DFT results

Calculations on Au2CuIn2Sn [R3m] with HSE06 yield a calculated band gap of 0.00 eV. With SCAN0, we obtain for KLiBeTe2 [P3m1] a calculated band gap of 3.30 eV. Calculations on In₄Al₂As₃Sb₃ [P3m1] (lattice fixed to that of In₄Ga₂As₃Sb₃) with r2SCAN yield a calculated band gap of 0.00 eV. With rVV10, we obtain for CsBiSTe [R3m] a calculated band gap of 1.30 eV. With optB88-vdW, we obtain for BaSrH₃I [C2/m] (lattice fixed to that of BaSrH₃Br) a calculated band gap of 2.31 eV. With DD-r2SCANH, we obtain for AlBiO₄ [P3₁21] a calculated band gap of 4.06 eV. With HSE06, we obtain for V₂WMo [Fm3̄m] (under an applied pressure of 3 GPa) a calculated band gap of 0.00 eV. With HSE06, we obtain for B₂PSb [R3m] (uniaxial [112̄0] strain of -1%) a calculated band gap of 0.76 eV. Calculations on BaCaAu₄Si₄ [Cmmm] with PBEsol yield a calculated band gap of 0.00 eV. With r2SCAN50, we obtain for RbTaSCl₄ [C2] (ε_biax = +2% in the (010) plane) a calculated band gap of 6.21 eV. With RS-DDH, we obtain for LiO [P4₂/mnm] (under an applied pressure of 12 GPa) a calculated band gap of 7.66 eV. Measurements on LiO (P63/mmc) at ambient pressure find an optical gap of 3.0 eV (powder, 295 K, UV/Vis diffuse reflectance). With HSE06, we obtain for CsKPdGe₂ [P6̄m2] (ε_biax = +2% in the (101̄0) plane) a calculated band gap of 0.87 eV.